Computed values

MnNb4S8 in P63/mmc / r²SCAN / magnetic moment 0.29 μB/atom [observed: net moment = 0.323 μB/atom (at 2 K, by magnetometry, on a single crystal)]